Simulation summary

formula & symmetry & case & method & remark & result & expt. \\
\hline
tetragonal vanadyl phosphate (VPO$_5$) & P4/nmm, tetragonal & - & PET-OMat-S+D3(BJ) (machine-learned potential) & - & volume 11.8 Å³/atom & VPO5 (Pnma): volume 11.87 Å³/atom (diffraction) \\
rutile germanium dioxide & P4$_2$/mnm, tetragonal & at 6 GPa & PET-MAD-S 1.6 (machine-learned potential) & - & lowest optical phonon at the zone centre (negative if imaginary) 160.3 cm⁻¹ & - \\
hexagonal F$_{14}$Fe$_3$Sr$_4$ & P-62m, hexagonal & - & PBE+U & - & lattice constant a 6.972 Å; lattice constant c 7.227 Å & - \\
monoclinic hafnium oxide & - & +1.5% biaxial strain in the (001) plane & HSE06@PBE & - & theoretical smallest direct gap 5.862 eV & unstrained HfO2 (monoclinic, P21/c): smallest direct gap 5.61 eV (powder, 300 K, diffuse reflectance) \\
hexagonal CaCuGeSe$_3$ & P-6, hexagonal & - & PET-OMat-S (machine-learned potential) & - & volume 24.0 Å³/atom & - \\
hexagonal Mo$_5$N$_7$W$_2$ & P-6m2, hexagonal & +2% biaxial strain in the (0001) plane & r2SCAN meta-GGA & doubtful & energy relative to the unstrained cell 17.01 meV/atom & - \\
Pb2SSe & P4/nmm & - & GW (G₀W₀@PBE) & - & theoretical band gap 0.60 eV & PbS0.5Se0.5 (alloy, Fm-3m): band gap 0.33 eV (300 K) \\
trigonal titanium disulfide (TiS$_2$) & P-3m1, trigonal & +2.25% uniaxial strain along [11-20], other dimensions held & GFN1-xTB (tight binding) & doubtful: it relaxed to a cell whose proportions differ from the given one's by over 8% & density of states within about 0.2 eV of the Fermi level 0.378 states/eV per atom; mean Fermi velocity 0.980 10⁵ m/s; energy relative to the unstrained cell 3.461 meV/atom; uniaxial stress, positive in tension 2.450 GPa & - \\